| compound | space group | functional | result | experiment |
|---|---|---|---|---|
| potassium europium manganese oxide KEuMnO3 | Cmcm, orthorhombic | r2SCAN+U | electron mass (along c) 4.5 m_e; electron mass (along a) 21 m_e | - |
| intermetallic Mg2HfNi9 | R-3m, rhombohedral | r2SCAN | mean Bader charge (Mg) 1.60 e; mean Bader charge (Hf) 1.79 e; mean Bader charge (Ni) -0.55 e | - |
| strontium nickel ruthenium oxide Sr6Ni2RuO12 | C2/m, monoclinic | r2SCAN+U | nearest neighbours (Ru–O) 1.90 Å; nearest neighbours (Ni–O) 1.92 Å; nearest neighbours (Sr–O) 2.45 Å | - |
| cesium gallium bromide Cs4GaBr7 | C2, monoclinic | r2SCAN+rVV10 | calculated band gap 3.0 eV | - |
| Cu2ZnGeTeS3 | Cm | r2SCAN | elastic constant (C46) -0.9 GPa | - |
| intermetallic NbZn2In | P4/mmm, tetragonal | r2SCAN | volume 17 Å³/atom | - |
| MgIn2F4 | I4/mmm | r2SCAN shifted to the HSE06 gap | refractive index at 589 nm (across c) 2.16; refractive index at 589 nm (along c) 2.09 | - |
| NaHg2O2Cl | P6222 | r2SCAN | field gradient Vzz (Na) 1.66 ×10²¹ V/m²; field gradient's asymmetry (Na) 0.08; quadrupole coupling size (Na) 4.17 MHz; highest NQR line (Na) 2.09 MHz; field gradient Vzz (O) -13.3 ×10²¹ V/m²; field gradient's asymmetry (O) 0.55 | - |
| C6H4N2O | P21/c | r2SCAN+rVV10 | volume 10 Å³/atom | volume = 10.66 Å³/atom (295 K, diffraction) |
| barium rhodium nitride Ba2RhN2 | I4/mmm, tetragonal | r2SCAN | formation energy -0.5 eV/atom | - |
| barium neptunium plutonium oxide Ba4NpPu3O12 | R-3, rhombohedral | r2SCAN+U | electrons per atom (filled shells, Ba 5p) 5.9; band centre from the valence band top (filled shells, Ba 5p) -12.47 eV; electrons per atom (filled shells, Np 6d) 1.5; band centre from the valence band top (filled shells, Np 6d) -3.82 eV; electrons per atom (filled shells, Np 5f) 3.8; band centre from the valence band top (filled shells, Np 5f) -0.78 eV | - |
| Li3Cd2RhO6 | C2/m | r2SCAN | states at the Fermi level per eV per atom of its element (Cd 4d) 0.019; states at the Fermi level per eV per atom of its element (Rh 4d) 1.23; states at the Fermi level per eV per atom of its element (O 2p) 0.19 | - |
| intermetallic Zr3Ta | Pmmn, orthorhombic | r2SCAN | permittivity at 633 nm (ε1) -3.8; permittivity at 633 nm (ε2) 18 | - |
| sodium manganese sulfide NaMn5S8 | P1, triclinic | r2SCAN | shear modulus 21.4 GPa; Young's modulus 53.9 GPa; Poisson ratio 0.26; density 3.41 g/cm³; hydrostatic bulk modulus 33.9 GPa; universal anisotropy index 1.3 | - |
| AlCuOSe | P4/nmm, tetragonal | r2SCAN | mean interband ε2 from 800 to 2500 nm 4.6 | - |
| sodium lithium lead fluoride NaLiPbF6 | P-31c, trigonal | r2SCAN | electron effective mass 1.10 m_e | - |